Calculated properties

crystal; symmetry; system; experimental value; method; remark; result
Ni2RuInC; P4/mmm, #123; -; -; MACE-MPA-0 (machine-learned potential); -; lowest optical phonon at the zone centre (negative if imaginary) 53.83 cm⁻¹
Zn2PbO3; Immm, #71; -; -; SevenNet-0 (machine-learned potential); -; "shear modulus (Hill average) 36.06 GPa; Young's modulus (Hill average) 98.64 GPa; Poisson's ratio (Hill average) 0.368; longitudinal speed of sound in a polycrystal 4.615 km/s; transverse speed of sound in a polycrystal 2.111 km/s; elastic Debye temperature 299.7 K"
Al3PdCo2Zr3; P-62m, #189; -; -; LDA; doubtful: it includes the strain energy of another functional's geometry; energy of formation -0.68 eV/atom
CuCl2; -; freestanding sheet, +2.4% uniaxial strain in its plane, at right angles to a shortest lattice vector, other dimensions held; -; PBEsol; -; net moment 0.32 μB/atom
HgFeCd2Te4; Pmm2, #25; +2.25% uniaxial strain along [010], other dimensions held; -; HISS; -; calculated band gap 1.71 eV
AlPd3AuNi; P-6m2, #187; on the lattice of NiAuPd3In; -; r²SCAN; -; "mean distance to the nearest neighbour 2.605 Å; mean distance from the Al site to its 11 nearest neighbours 2.783 Å"
A15 PtV3; Pm-3n, #223; -2% uniaxial strain along [111]; -; MS1; -; density of states within about 0.2 eV of the Fermi level 1.285 states/eV per atom
BiLa4Mg4Sb3O2; Amm2, #38; -; -; HSE06; -; energy of formation -1.46 eV/atom
AsCl3; R-3, #148; at 1.5 GPa; -; evGW0@r2SCAN; -; calculated smallest direct gap 6.285 eV
In2KTlO2; Cm, #8; on the lattice of CsKIn2O2; -; MS-PBEl; doubtful: the gap is so narrow that the bands may be crossed or inverted; calculated smallest direct gap 0.995 eV
ordered BaSe0.8Te0.2; I4/m, #87; -; -; PET-OMAD-S+D3(BJ) (machine-learned potential); -; bulk modulus 41 GPa
Y2MgSe4; I-4, #82; on the lattice of MgIn2Se4; -; PET-OMat-S+D3(BJ) (machine-learned potential); -; "elastic constant C11 46.09 GPa; elastic constant C12 47.00 GPa; elastic constant C13 44.74 GPa; elastic constant C33 45.48 GPa; elastic constant C44 9.84 GPa"
GaBSbAs; Pmm2, #25; -; -; PET-MAD-S 1.6 (machine-learned potential); -; lowest optical phonon at the zone centre (negative if imaginary) 103.4 cm⁻¹
InMn2WB4; Pmmm, #47; -; -; PBEsol+DMFT; -; "largest lasting moment of a d shell in the paramagnet 1.044 μB; largest instantaneous moment of a d shell 2.144 μB; mass enhancement of the quasiparticles 2.398"
Cu4CaSbAs; Cmmm, #65; -; -; SCAN; -; volume 16.5 Å³/atom
GaHfB4; Immm, #71; on the lattice of AlGaB4; -; r²SCAN; -; calculated band gap 0.00 eV
ordered Ge0.5Si2.5N4; F-43m, #216; -; -; PET-OMAD-S (machine-learned potential); -; volume 8.5 Å³/atom
PtZrS4; P2/m, #10; -; -; TPSSh; -; calculated band gap 1.29 eV
Hf4BP3; Pm-3m; -; -; AM05; -; bulk modulus 168 GPa
AlGa4Ir; I4/mcm, #140; -; -; HSE06; -; calculated band gap 0.00 eV
Fe2P; I4/mcm; -; Fe2P (P-62m): ordered moment = 0.92 μB (single crystal, for Fe, 77 K, polarized neutron diffraction at liquid-nitrogen temperature); SCAN+rVV10; -; "density of states within about 0.4 eV of the Fermi level 0.578 states/eV per atom; spin polarisation near the Fermi level -36.64 %; largest spin moment on one atom 1.649 μB"
AlAuB4; P6/mmm; -; -; RPA@r2SCAN; -; energy of formation 0.24 eV/atom
LuHI2; P63/mmc, #194; -; -; PET-OMat-S+D3(BJ) (machine-learned potential); -; bulk modulus 33 GPa
SnAuCuAg; Pmmm, #47; -; -; SG4; -; volume 16.8 Å³/atom
Sr2ZrPbO6; P21/c; -; -; vdW-DF3-opt1; -; calculated band gap 2.30 eV
GaCsTe2; Ama2, #40; +0.75% shear strain between [100] and [001]; -; r²SCAN; -; mean electron mass 0.76 m_e
Au2Pt9Cr; P4/mmm, #123; -; -; r²SCAN; -; "density of states within about 0.4 eV of the Fermi level 1.033 states/eV per atom; spin polarisation near the Fermi level 18.25 %; largest spin moment on one atom 3.063 μB"
GdLa6Se8; Fm-3m, #225; -1.2% biaxial strain in the (001) plane; -; HSE06; -; volume 28.9 Å³/atom
CdZrMg; P4/nmm, #129; -; -; HSE06; -; lowest optical phonon at the zone centre (negative if imaginary) 64.59 cm⁻¹
AlZr7N2; Fm-3m, #225; -; -; PET-MAD-S 1.6 (machine-learned potential); -; bulk modulus 128 GPa
Al5CuIrTa; P3m1, #156; -; -; TM; -; volume 15.3 Å³/atom
SrIrRhO6; P-31c; -; -; MACE-MPA-0 (machine-learned potential); -; "shear modulus (Hill average) 30.26 GPa; Young's modulus (Hill average) 80.55 GPa; highest zone-centre vibration of the computed cell 599.6 cm⁻¹; energy relative to the P312 order 1.266 meV/atom; Poisson's ratio (Hill average) 0.331; longitudinal speed of sound in a polycrystal 4.438 km/s"